Calculated properties

We ran LDA on MgFeMnV (space group F4̄3m) (remark: doubtful) and found that its magnetic moment is 0.76 Bohr magnetons per atom. When YFeCd5 (space group P4/mmm) (+1.6% biaxial strain in the (110) plane, other dimensions held) is calculated with HSE12 (remark: not the ground state), the magnetic moment is 0.00 Bohr magnetons per atom. When Ir₁₃Cr₃ (space group Amm2) is calculated with r2SCAN, the magnetic moment is 0.34 Bohr magnetons per atom. We ran PBEsol on GaCo₃ (space group Fm3̄m) and found that its magnetic moment is 0.98 Bohr magnetons per atom. When VTiHfTe₆ (space group P3m1) (+1.6% (0001) biaxial strain, out-of-plane dimension fixed) is calculated with HSE06+D3(BJ) (remark: doubtful: the cells may be in different spin or electronic states, so their differences needn't come from the stated change), the magnetic moment is 0.12 Bohr magnetons per atom. When Rh₂MnMg (space group R3̄m) is calculated with MS-B86bl, the magnetic moment is 0.00 Bohr magnetons per atom. We ran HSE06 on barium cobalt niobate (Ba₃CoNb₂O₉) (space group P3̄m1) and found that its magnetic moment is 0.20 Bohr magnetons per atom. When it is measured, the saturation moment per atom is 0.1 μB (powder, in a saturating field, 0.5 K, SQUID magnetometry). We ran PBEsol on V₃Te₂Se₂ (space group C2/m) (AFM, alternating (010) planes) and found that its magnetic moment is 0.00 Bohr magnetons per atom. When hexagonal gadolinium oxysulphide (space group P3̄m1) is calculated with HSE03, the magnetic moment is 2.80 Bohr magnetons per atom. We ran PBEsol on Hf₂VSeS₅ (space group Cm) (at 1 GPa) and found that its magnetic moment is 0.11 Bohr magnetons per atom. We ran HSE06 on Ga₃ZnFe₄ (space group R3̄m) (uniaxial [11̄00] strain of -2.4%) and found that its magnetic moment is 1.25 Bohr magnetons per atom. When OsNa₂Cl₆ (space group R3̄) ((0001) plane strained biaxially by -1%) is calculated with PBEsol+SOC, the magnetic moment is 0.16 Bohr magnetons per atom. We ran OFR2 on NiMn₅ (space group P6₃/mmc) (remark: doubtful) and found that its magnetic moment is 0.78 Bohr magnetons per atom. When InSnCrCl6 (space group P3) is calculated with TASK, the magnetic moment is 0.33 Bohr magnetons per atom. When ZnCuSn2O6 (space group R3) is calculated with PBEsol, the magnetic moment is 0.10 Bohr magnetons per atom. We ran PBEsol on Co2ZnGa (space group I4/mmm) and found that its magnetic moment is 0.00 Bohr magnetons per atom. When Co5Pt4 (space group I4/mmm) is calculated with rSCAN, the magnetic moment is 1.27 Bohr magnetons per atom. When VSn2SSe5 (space group P3m1) (on the lattice of TaSn2SSe5) is calculated with LDA, the magnetic moment is 0.12 Bohr magnetons per atom. When Sb₂RuFeO₆ (space group Cm) (uniaxial [100] strain of -1.5%) is calculated with r2SCAN, the magnetic moment is 0.60 Bohr magnetons per atom. When InRh₂Cr (space group I4/mmm) is calculated with rSCAN, the magnetic moment is 0.00 Bohr magnetons per atom. We ran PBEsol on Ir₆CrV (space group P4/mmm) and found that its magnetic moment is 0.17 Bohr magnetons per atom. We ran PBEsol on Ti4WCu3 (space group P4/mmm) and found that its magnetic moment is 0.23 Bohr magnetons per atom. When MoCdF₆ (space group R3̄) ((0001) plane strained biaxially by +1.6%) is calculated with PBEsol0, the magnetic moment is 0.25 Bohr magnetons per atom. When V₃TiC₂N₂ (space group P6̄m2) is calculated with r2SCAN, the magnetic moment is 0.37 Bohr magnetons per atom. When inverse Heusler Mn2CoGe (space group F-43m) (-2.25% biaxial strain in the (001) plane, other dimensions held) is calculated with LDA, the magnetic moment is 0.74 Bohr magnetons per atom. Experiment gives unstrained Mn2CoGe (F-43m) a saturation moment per atom of 0.7475 μB (polycrystal, 5 K, SQUID). When Tl₂VF₄ (space group I4/mmm) ((110) plane strained biaxially by -1%) is calculated with r2SCAN, the magnetic moment is 0.43 Bohr magnetons per atom. We ran r2SCAN on Co5Cu3 (space group R-3m) (+1.5% biaxial strain in the (0001) plane) and found that its magnetic moment is 1.14 Bohr magnetons per atom. We ran r2SCAN on CoFe₇ (space group Pmmm) and found that its magnetic moment is 2.55 Bohr magnetons per atom. We ran PBEsol on CrRaS₂ (space group P4/nmm) (+4.5% (001) biaxial strain, out-of-plane dimension fixed) and found that its magnetic moment is 1.00 Bohr magnetons per atom. When PtFe5 (space group C2/m) (spins ferromagnetic) is calculated with PBEsol, the magnetic moment is 2.26 Bohr magnetons per atom. When Al₃Co₄Cr (space group P4/mmm) is calculated with LDA, the magnetic moment is 0.38 Bohr magnetons per atom. We ran r2SCAN on Mn₂CaSb₂ (space group P3̄m1) ((0001) plane strained biaxially by +1%) (remark: not the ground state) and found that its magnetic moment is 1.73 Bohr magnetons per atom.